{"compound": "SnSe", "system": "two-dimensional (2D) nanosheet, +0.75% biaxial strain in its plane", "method": "DFT-PBE", "theoretical min. direct gap [eV]": 0.997}
{"compound": "monoclinic V2O5", "space_group": "C2/c", "system": "on the lattice of Ta2O5", "method": "optB88-vdW", "theoretical min. direct gap [eV]": 1.440, "lab value": "unstrained V2O5 (Pmmn): smallest direct gap 2.3 eV (powder, diffuse reflectance)"}